Simulation summary

Pd4In3 (R-3), +0.75% [1-100] uniaxial strain by PBEsol => mean atomic volume 17 Å³/atom
Sr2ZnGa (R3m) by r2SCAN => DOS within ~0.2 eV of E_F 0.884 states/eV per atom, mean magnitude of the group velocity on the Fermi surface 3.329 10⁵ m/s
β-beryllia, -1% (001) biaxial strain by PET-OMAD-S+D3(BJ) (machine-learned potential) => mean atomic volume 7 Å³/atom [lab value: unstrained BeO (P42/mnm): volume = 6.97 Å³/atom (diffraction)]
Ge2SeTe, ultrathin sheet by LDA (remark: doubtful) => average electron effective mass 0.32 mₑ
Sb2Se2Te (R-3m) by mTASK => theoretical E_g^dir 1.082 eV
NaIn2I3 (Immm) by PBEsol => incompressibility 18 GPa
Rb2SrCaAsP (Pm), +1.5% [100] uniaxial strain by HSE06 => mean atomic volume 37 Å³/atom
Fe2CoPdNi4 (P4/mmm), in the Fe2PtPdNi4 lattice by PBEsol => DOS within ~0.2 eV of E_F 0.855 states/eV per atom, degree of spin polarisation around E_F -63.85 %, largest local spin magnetic moment μ_spin 3.032 μ_B, E_MAE (easy axis > 0) 0.015 meV/atom, K_MCA (> 0 for an easy axis) 0.207 MJ/m³, orbital magnetic moment μ_L of the most magnetic species 0.064 μ_B
Pt5Se6Te4 (P-3m1), +0.75% [1-100] uniaxial strain by HSE06+D3(BJ) => theoretical band gap 0.0 eV
V3Mo3Si2 (R32), +3.6% shear strain between [1-100] and [0001] by r2SCAN => DOS within ~0.2 eV of E_F 0.389 states/eV per atom, strain energy E_s 7.955 meV/atom, shear stress τ 5.236 GPa
MnFe (C2/m) by MVS => DOS within ~0.2 eV of E_F 1.133 states/eV per atom, mean magnitude of the group velocity on the Fermi surface 3.272 10⁵ m/s
tetragonal CHN, at a pressure of 1 GPa by r²SCAN+D3(BJ) (remark: doubtful: two programs disagree under rVV10) => average electron effective mass 1.61 mₑ